Calculated properties

Fr2GeP2 (No. 72), neutral P-site vacancy (V_P), 30-atom host supercell; CAM-B3LYP; calculated widest band gap in the vicinity of the Fermi level 3.294 eV; calculated HOMO-LUMO gap 3.294 eV; total spin magnetic moment of the cell 1 Bohr magnetons; highest spin moment of any atom 0.211 Bohr magnetons
MnB2GeO6 (No. 148), neutral O-site vacancy (V_O), 40-atom host supercell; HSE06 hybrid DFT; calculated widest band gap in the vicinity of the Fermi level 4.463 eV; calculated HOMO-LUMO gap 4.463 eV; total spin magnetic moment of the cell 20 Bohr magnetons; highest spin moment of any atom 4.628 Bohr magnetons
HfVF6 (No. 225); DD-PBE0; calculated widest band gap in the vicinity of the Fermi level 5.828 eV; calculated HOMO-LUMO gap 5.828 eV; highest spin moment of any atom 2.732 Bohr magnetons
SrGa2B2O7 (No. 63), N substitutional on O (N_O) (site 4 of 4), 3.57% N doping; HSE06 hybrid DFT; calculated widest band gap in the vicinity of the Fermi level 2.545 eV; calculated HOMO-LUMO gap 2.545 eV; total spin magnetic moment of the cell 1 Bohr magnetons; highest spin moment of any atom 0.492 Bohr magnetons
double perovskite Ca2CoTeO6; HISS; calculated widest band gap in the vicinity of the Fermi level 4.480 eV; calculated HOMO-LUMO gap 4.480 eV; highest spin moment of any atom 2.721 Bohr magnetons; vs expt.: ordered moment = 2.37 μB (for Co, at 2.2 K, by neutron diffraction, on a powder)
delafossite YCuO2 (R-3m), Nb substituting for Cu, 14.3% Nb; HSE06 hybrid DFT (remark: doubtful: the cells may differ in a second way, such as a distortion that only some of them made, so their differences needn't come from the stated change); calculated widest band gap in the vicinity of the Fermi level 1.264 eV; calculated HOMO-LUMO gap 1.264 eV; highest spin moment of any atom 0.879 Bohr magnetons; vs expt.: undoped YCuO2 (phase not stated): optical gap = 3.5 eV
double perovskite NaLa2IrO6, neutral Li in an interstitial position (Li_i), 40-atom host supercell; HSE06 hybrid DFT; calculated widest band gap in the vicinity of the Fermi level 1.619 eV; calculated HOMO-LUMO gap 0.574 eV; total spin magnetic moment of the cell 7 Bohr magnetons; highest spin moment of any atom 1.040 Bohr magnetons
ordered In0.5Ga0.5Se0.75Te0.25, neutral Se-site vacancy (V_Se) (site 2 of 3) in a sheet, 32-atom host supercell; HISS+SOC; calculated widest band gap in the vicinity of the Fermi level 1.704 eV; calculated HOMO-LUMO gap 1.704 eV
NaAg3HfS4 (P-43m), neutral Na vacancy, 36-atom cell; DFT (PBEsol); calculated widest band gap in the vicinity of the Fermi level 1.399 eV; calculated HOMO-LUMO gap 0.000 eV
LiNbO3-type ZnTiO3, Ca substitutional on Ti (Ca_Ti), substitution level 1/8; HSE06 hybrid DFT; calculated widest band gap in the vicinity of the Fermi level 3.622 eV; calculated HOMO-LUMO gap 0.509 eV; total spin magnetic moment of the cell 2 Bohr magnetons; highest spin moment of any atom 0.284 Bohr magnetons; vs expt.: undoped ZnTiO3 (R-3): band gap = 3.1 eV
MoSTe (No. 62), Sb substitutional on Te (Sb_Te), substitution level 1/8; vdW-DF-C09; calculated widest band gap in the vicinity of the Fermi level 0.568 eV; calculated HOMO-LUMO gap 0.000 eV
CuAu-ordered CuInS2 (P-4m2), P substituting for In, 1 in 8; B3LYP; calculated widest band gap in the vicinity of the Fermi level 1.534 eV; calculated HOMO-LUMO gap 1.534 eV; vs expt.: undoped CuInS2 (chalcopyrite, I-42d): band gap = 1.55 eV (single crystal, 4.2 K, photoluminescence)